When a neutral Mo vacancy (site 1 of 2) in MoSi2C3 (space group P3m1) (48-atom cell) is calculated with DFT-r2SCAN, the density of states within about 0.4 eV of the Fermi energy is 0.227 states/eV per atom.
When a neutral O vacancy (next to 1 V) in AlHf2VO8 (space group I-4) (24-atom cell, from the pure elements) is calculated with DFT-PBE, the formation energy E_f is 4.23 eV.
We ran DFT (LDA) on a (110) film of NiFe (about 9 Å thick ({100} on the underlying cubic axes)) and found that its net spin moment is 1.61 μB per atom.
When a 2D form of MoSeTe (space group P-3m1, #164) (3 ML) is calculated with HSE06@PBE, the theoretical minimum direct band gap is 1.806 eV.
When the (001) surface of Ta2NbSi6 (space group C222) (6.6 Å film) is calculated with DFT-PBE, the theoretical band gap is 0.00 eV.
We ran DFT-PBEsol on PbSnSTe (space group R3m) and found that its volume is 28.0 Å^3/atom.
When C (space group Fd-3m, #227) is calculated with DFT-HSE06, the theoretical band gap is 5.28 eV. Measurements on C (Fd-3m) find a band gap of 5.33 eV (diamond).
When the (001) surface of CrB (space group Cmcm) (4.3 Å film) is calculated with DFT-PBEsol, the density of states within about 0.2 eV of the Fermi energy is 0.753 states/eV per atom, the spin polarisation near the Fermi level is 16.93 % and the highest spin magnetic moment among all atomic sites is 1.018 Bohr magnetons.
When a Cd_Ag center (next to 9 Ag and 3 Sn) in Ag2AuSn (space group P3m1, #156) (5.56% Cd doping) is calculated with DFT (LDA), the density of states within about 0.4 eV of the Fermi energy is 0.332 states/eV per atom.
When Ga2AlAs3 (space group Cmc21, #36) is calculated with DFT-PBEsol, the softest optical mode frequency at q = 0 (negative if unstable) is 52.54 1/cm.
When the (11-20) surface of Pb2SSe (space group R-3m) (8.6 Å film) is calculated with DFT-PBEsol, the theoretical minimum direct band gap is 1.259 eV. As measured, bulk PbS0.5Se0.5 (alloy, Fm-3m) has a band gap of 0.33 eV (300 K).
We ran DFT-PBEsol on a Si_Ga center in A15 Nb3Ga (1 of 8 replaced) and found that its a-axis lattice constant is 5.109 Å, its average distance from the dopant site to its 12 nearest neighbors is 2.815 Å and its relative change in volume per atom is -0.374 %.